Calculated properties

aluminium nitride (F-43m)
functional: r2SCAN meta-GGA
V/N: 10.4 Å³ per atom
expt.: AlN (P63mc): volume = 10.43 Å³/atom (diffraction)

MgCd2S2Se (Cm), neutral Mg(i), -2.4% biaxial strain in the (11-20) plane of the ordered structure, 24-atom supercell, referenced to the pure elements
functional: r²SCAN+D3(BJ)
remark: doubtful: it includes the strain energy of another functional's geometry
formation enthalpy: 1.55 eV

elemental potassium, (111)-oriented film, roughly 12 Å in thickness, outermost K sites occupied by Na
functional: DFT (PBE)
average nearest-neighbour interatomic distance: 4.186 Å
out-of-plane distance between the outermost atoms: 9.491 Å
shortest interatomic distance between a substituted site and the remainder of the film: 4.017 Å

PdIn2 (I4/mmm)
functional: MACE-MPA-0 (machine-learned potential)
V/N: 20.5 Å³ per atom

SnSSe (C2/m), 2D form, layer number N = 1
functional: r²SCAN+D3(BJ)
reciprocal of the direction-averaged inverse hole effective mass: 0.502 m0

In3AsSb2 (100) surface (I-4m2), film 9.1 angstroms in thickness
functional: LAK
remark: doubtful: it includes the strain energy of another functional's geometry
surface energy: 0.45 J m⁻²

CO2, (0001) film, about 8 Å thick
functional: DFT (PBEsol)
electron affinity χ: 3.93 eV

AlH3 (Pnnm), (010) surface, 3.7 Å film
functional: DFT (PBE)
separation of the film's two opposite outermost atomic planes: 2.424 Å
minimum interatomic distance: 1.591 Å

L21 NbFe2Al (110) surface, film 6.3 angstroms in thickness
functional: DFT (PBE)
remark: doubtful
surface energy: 2.62 J m⁻²

ZrNi4As2 (P42/mnm)
functional: DFT (PBEsol)
unit-cell edge length a: 6.992 Å
unit-cell parameter c: 3.718 Å
mass per unit volume: 8.694 g/cm3
average nearest-neighbour interatomic distance: 2.396 Å
minimum interatomic distance: 2.329 Å

SnGeSi4O12 (C2)
functional: DFT (PBE)
reciprocal of the direction-averaged inverse hole effective mass: 2.992 m0
enthalpy of mixing ΔH_mix from the C2 end members GeSi2O6 and SnSi2O6: 3.957 meV atom⁻¹

α-silver gallate (11-20) surface (R-3m), film 7.5 angstroms in thickness
functional: HSE06@PBE
ionization energy: 6.20 eV

orthorhombic tridymite (silicon(IV) oxide) (C2221), (110) facet, film 13.1 angstroms in thickness
functional: DFT (PBEsol)
electron affinity χ: 4.83 eV
expt.: SiO2 (amorphous): electron affinity = 0.9 eV (300 K, approximate)

Sn2Si5C (P-42m)
functional: DFT (PBE)
density of states within about 0.4 eV of the Fermi energy: 0.311 states/eV per atom
Γ-point frequency of the computational cell's topmost phonon branch: 535.8 cm-1

zinc-blende ZnS (110) surface, film 3.8 angstroms in thickness
functional: DFT (PBEsol)
ionization energy: 6.08 eV
expt.: ionisation energy = 7.5 eV ((110) face, photoemission)

monoclinic hafnium(IV) oxide (010) surface, film 7.7 angstroms in thickness
functional: MACE-MPA-0+D3(BJ) (machine-learned potential)
surface energy: 2.83 J m⁻²

TaNbAsP (Pc)
functional: PET-MAD-S 1.6 (machine-learned potential)
V/N: 16.7 Å³ per atom

InCu7O4 (C2/m), neutral V(Cu) (site 4 of 4), 24 atoms per supercell, pure elements as reference
functional: RPBE
remark: doubtful: it includes the strain energy of another functional's geometry
formation enthalpy: -0.36 eV

NbWSi4 (100) surface (C2/m), film 12.0 angstroms in thickness
functional: DFT (PBEsol)
average nearest-neighbour interatomic distance: 2.566 Å
separation of the film's two opposite outermost atomic planes: 10.38 Å
minimum interatomic distance: 2.524 Å

rock-salt vanadium(IV) carbide (001) surface (Fm-3m), film 6.3 angstroms in thickness
functional: DFT (PBE)
work function: 4.07 eV
expt.: VC (Fm-3m): work function = 3.8 eV

CoRhAgCu (P1)
functional: MACE-MPA-0 (machine-learned potential)
bulk modulus K: 140 GPa

Bi2O2S (I4/mmm), (101) surface, 3.6 Å film
functional: PBE+D3(BJ)
ionization energy: 5.13 eV

Zn2SeS (P-4m2)
functional: DFT (PBEsol)
C44: 42.11 GPa
Voigt-Reuss-Hill Poisson ratio ν_VRH: 0.311
longitudinal wave velocity of the polycrystalline aggregate: 4.832 km/s
polycrystalline transverse sound velocity: 2.530 km/s
Debye temperature from elastic wave velocities: 306.4 K

HfZrSe4 (100) surface (I-4m2), film 10.5 angstroms in thickness
functional: HSE06 hybrid DFT
electron affinity χ: 5.06 eV